Simulation summary

- La2AgCu (space group Fm-3m): DFT (PBEsol) E_form -0.13 eV per atom
- WVSiGe3 (space group Cm): HSE06 hybrid DFT calculated band gap 0.00 eV
- Mo3Cr (space group Immm), (001) in-plane biaxial strain of +2%: SevenNet-0 (machine-learned potential) (remark: doubtful: it relaxed to a cell whose proportions differ from the given one's by over 8%) minimum optical phonon frequency ω_min at the Γ point (imaginary modes negative) 114.9 cm^-1
- rhombohedral barium titanate, [11-20] axis strained uniaxially by +1.5%: r2SCAN meta-GGA V/N 13.1 Å³ per atom [experiment: unstrained BaTiO3 (R3m): volume = 12.84 Å³/atom (diffraction)]
- Cr2InB2 (space group Cmmm): HSE06 hybrid DFT compression modulus 209 GPa
- W2Mo2Ir3Pt (space group Cmm2): HSE06 hybrid DFT average DOS within approximately ±0.2 eV of the Fermi level 0.463 states/eV per atom
- Ru2PtAl3 (space group Cmmm): PET-OMat-S (machine-learned potential) minimum optical phonon frequency ω_min at the Γ point (imaginary modes negative) 105.9 cm^-1
- LiZrRhSn (space group F-43m), (001) in-plane biaxial strain of -1.5%: r2SCAN meta-GGA V/N 16.5 Å³ per atom
- LaCo2B2 (space group I4/mmm), under an applied pressure of 6 GPa: r2SCAN+SOC V/N 12.7 Å³ per atom
- B2 IrGa: r2SCAN meta-GGA GH 54.78 GPa, polycrystalline Young's modulus (Hill) 153.0 GPa, elastic constant C11 295.3 GPa, elastic constant C12 221.5 GPa, elastic constant C44 71.38 GPa, ν_VRH 0.396
- AgCd2AlTe4 (space group I-42m), under an applied pressure of 3 GPa: r2SCAN meta-GGA minimum optical phonon frequency ω_min at the Γ point (imaginary modes negative) 24.29 cm^-1, average high-frequency dielectric constant 7.512, directionally averaged long-wavelength refractive index 2.741
- CdZn4O5 (space group I4/mmm): DFT (PBEsol) V/N 10.5 Å³ per atom
- Li6OTe2 (space group P-3m1): evGW0@r2SCAN calculated Eg (direct) 2.849 eV
- GaBP2 (space group P-4m2): PET-OMAD-S (machine-learned potential) GH 70.64 GPa, polycrystalline Young's modulus (Hill) 175.8 GPa, elastic constant C11 217.3 GPa, elastic constant C12 47.56 GPa, elastic constant C13 74.49 GPa, elastic constant C33 205.4 GPa
- MgCd3Zn2O6 (space group P3m1): r2SCAN meta-GGA hole conductivity effective mass (directional harmonic mean) 0.517 mₑ
- Ga2AlPSb2 (space group P3m1), +1% biaxial strain in the (10-10) plane: SCAN average DOS within approximately ±0.2 eV of the Fermi level 0.035 states/eV per atom
- BaIr2Cd (space group R-3m): DFT-LDA V/N 24.9 Å³ per atom
- Mg3VO4 (space group P2/c): evGW0@r2SCAN calculated band gap 3.41 eV
- Ba2ZnO2ClBr (space group I4mm): DFT (PBEsol) elastic constant C13 24.94 GPa, elastic constant C33 42.88 GPa, elastic constant C44 19.36 GPa, ν_VRH 0.275, speed of sound (longitudinal, polycrystalline) 3.747 km s⁻¹, polycrystalline transverse sound velocity 2.089 km s⁻¹
- BiInO2S (space group P4mm): r2SCAN+D3(BJ) minimum optical phonon frequency ω_min at the Γ point (imaginary modes negative) 72.97 cm^-1, average high-frequency dielectric constant 6.306, directionally averaged long-wavelength refractive index 2.511, linear birefringence (e-ray index minus o-ray index) -0.217
- CrTiCN (space group R3m), under an applied pressure of 7.5 GPa: WC average DOS within approximately ±0.2 eV of the Fermi level 0.702 states/eV per atom, Fermi-surface average of vF 2.563 10⁵ m/s, spin polarization near EF 44.79 %, largest atomic spin magnetic moment 1.732 μB
- alpha-silver gallium oxide (space group R-3m), [0001] axis strained uniaxially by -1%: DFT (PBEsol) strain energy per atom 1.555 meV atom⁻¹, uniaxial stress (tension positive) -4.036 GPa
- In2GaAlN4 (space group P3m1): PET-OMat-S (machine-learned potential) orientation-averaged phonon thermal conductivity at 300 K 47.89 W/(m K), phonon thermal conductivity κph in the plane normal to c at 300 K 55.32 W/(m K), phonon thermal conductivity along the c-axis at 300 K 33.02 W/(m K), average lattice thermal conductivity of the isotopically pure crystal at 300 K 48.67 W/(m K)
- TaMn4Ru (space group F-43m), (111) in-plane biaxial strain of +2%: HSE06 hybrid DFT minimum optical phonon frequency ω_min at the Γ point (imaginary modes negative) 143.4 cm^-1